Crystal; Space group; Case; Method; Ionization energy [eV]; experiment
In2GaAs2Sb; P3m1, #156; (11-20) face, 6.5 Å film; PBE+D4; 4.85; -
InAlP2 (indium aluminum phosphide); P-4m2, #115; (100) face, 10.0 Å film; HSE06@PBE; 5.74; -
Ga3AlAs4 (gallium aluminum arsenide); R3m, #160; (11-20) face, 10.0 Å film; DFT-r2SCAN; 5.27; -
HgMg3S3Se; P3m1; (11-20) surface, 10.3 Å film; WC; 5.74; -
MgZn2O3 (magnesium zinc oxide); -; thin film exposing the (010) face, about 15 Å thick ({110} on the underlying cubic axes); DFT-r2SCAN; 6.33; -
Sn3SeTe2; C2/m, #12; (010) face, 13.1 Å film; TPSS; 4.46; -
RbLiF2; C2/c; (001) surface, 11.6 Å film; DFT-PBE; 5.72; -
CuInSe2 (copper indium selenide); P3m1, #156; (11-20) face, 8.1 Å film; DFT-PBE; 5.07; CuInSe2 (I-42d): ionisation energy 5.65 eV (single crystal, (011) face, photoelectron spectroscopy)